1. CrSi2 (P4/mmm, tetragonal): DFT-HSE06 (remark: not the ground state) B0 154 GPa; vs observed: CrSi2 (P6222): bulk modulus 172 GPa (single crystal)
2. Rb2BiSbO4 (C2), +3% uniaxial strain along [100]: DFT-r2SCAN atomic volume 21 Å3/atom
3. Sc6Sn2N (P-3m1): BLYP formation energy from the elements -0.8 eV atom⁻¹
4. GaAgHf4 (I422, tetragonal): AM05 atomic volume 19 Å3/atom
5. P2S3 (Pnma, orthorhombic): r2SCAN+D3(BJ) formation energy from the elements -0.1 eV atom⁻¹; vs observed: P2S3 (phase not stated): formation enthalpy -19.2 kcal/mol, or -0.167 eV/atom (relative to white phosphorus)
6. InPdRuAl (F-43m, cubic): HISS+SOC atomic volume 15 Å3/atom
7. h-BN (P6_3/mmc, hexagonal), +0.75% uniaxial strain parallel to [1-100]: QSGW computed minimum direct energy gap 7.374 eV; vs observed: BN (hexagonal (layered), P63/mmc): smallest direct gap 6.42 eV (film, 300 K, photocurrent excitation spectroscopy)
8. InCa3O (Pm-3m, cubic): DFT (LDA) D(E) averaged from about 0.4 eV below to about 0.4 eV above EF 0.563 states/eV per atom
9. TaSn2ScO6 (Amm2, orthorhombic): sX-LDA computed minimum direct energy gap 3.045 eV
10. RbCs3H4Se4 (P1, triclinic): MACE-MPA-0 (machine-learned potential) (remark: doubtful: it relaxed to a cell whose proportions differ from the given one's by over 8%) formation energy from the elements -0.8 eV atom⁻¹
11. BiSCl (P3m1, trigonal): r2SCAN+D3(BJ) (remark: without LO-TO splitting) maximum zone-center phonon frequency (no LO-TO splitting) 268 1/cm
12. ScHfAuZn (P4mm): AM05 formation energy from the elements -0.5 eV atom⁻¹
13. NbTaMg4N6 (Cm, monoclinic), P = 7.5 GPa: DFT-r2SCAN lattice parameter a 6.325 Å, cell parameter along the b axis 10.38 Å, lattice constant c 4.279 Å, density 5.379 g/cc, average nearest-neighbor distance 1.985 Å, shortest center-to-vertex distance in the Nb coordination polyhedron 1.901 Å
14. RuKCs2H6 (Fm-3m, cubic): MACE-MPA-0 (machine-learned potential) B0 26 GPa
15. BaHfP2O8 (C2/m), -1.5% uniaxial strain along [001]: DFT-PBEsol computed minimum direct energy gap 5.016 eV
16. BiAuOTe (Cmme, orthorhombic): DFT-r2SCAN (remark: without LO-TO splitting) maximum zone-center phonon frequency (no LO-TO splitting) 368 1/cm
17. B2 AlIr, biaxial ε∥ = +0.75%, (110) plane: DFT-r2SCAN (remark: without LO-TO splitting) maximum zone-center phonon frequency (no LO-TO splitting) 298 1/cm
18. Lu3Zr2N4 (P-3m1): DFT-PBEsol B0 165 GPa
19. AgYOSe (P4/nmm, tetragonal): DFT-PBEsol (remark: without LO-TO splitting) maximum zone-center phonon frequency (no LO-TO splitting) 500 1/cm
20. VGaO4 (P2/c, monoclinic): DFT-PBEsol density 5.314 g/cc, average nearest-neighbor distance 1.809 Å, lattice parameter a 4.439 Å, cell parameter along the b axis 5.466 Å, lattice constant c 4.757 Å, conventional unit-cell parameter β 90.47 °
21. Ag3Pd (I4/mmm), on the lattice of Ag3Cu: DFT-r2SCAN frequency of the lowest Γ-point optical mode (negative values denote imaginary frequencies) 128.6 1/cm
22. Al4AsS3 (I4/mmm), +1.2% uniaxial strain along [001]: DFT-r2SCAN computed bandgap 0.0 eV
23. Au2TiNb2 (I4/mmm, tetragonal): DFT-r2SCAN ρab (phonon-limited, 300 K) 39.02 micro-ohm cm, c-axis electron-phonon resistivity at 300 K 84.34 micro-ohm cm, total EPC strength λ 0.673, electronic MFP λe (T = 300 K) 2.646 nm
24. Ti4PdInC2 (P-6m2): PET-OMAD-S (machine-learned potential) B0 147 GPa
25. Na2YBiO4 (P2/m), at 5 GPa: r2SCAN+D3(BJ)-ATM atomic volume 13 Å3/atom
26. Ca8BaAs6 (R-3, rhombohedral): DFT (LDA) (remark: doubtful: it includes the strain energy of another functional's geometry) formation energy from the elements -1.2 eV atom⁻¹
27. Zn2CdMgS4 (Amm2, orthorhombic): DFT-r2SCAN (remark: without LO-TO splitting) maximum zone-center phonon frequency (no LO-TO splitting) 367 1/cm
28. Mg2Al2S3Te2 (P-3m1): DFT-r2SCAN computed minimum direct energy gap 3.268 eV
29. In3GaAsP3 (R3m): DFT-r2SCAN (remark: without LO-TO splitting) maximum zone-center phonon frequency (no LO-TO splitting) 358 1/cm
30. CdNaPO4 (I-4, tetragonal): DFT-r2SCAN (remark: doubtful) hole effective mass (harmonic mean over directions) 4.669 m0
31. Zr2WSi6 (C222): SCAN+rVV10 (remark: doubtful: it includes the strain energy of another functional's geometry) formation energy from the elements -0.4 eV atom⁻¹
32. PbCs2F2At2 (I4/mmm, tetragonal), P = 1.5 GPa: DFT-r2SCAN computed bandgap 2.9 eV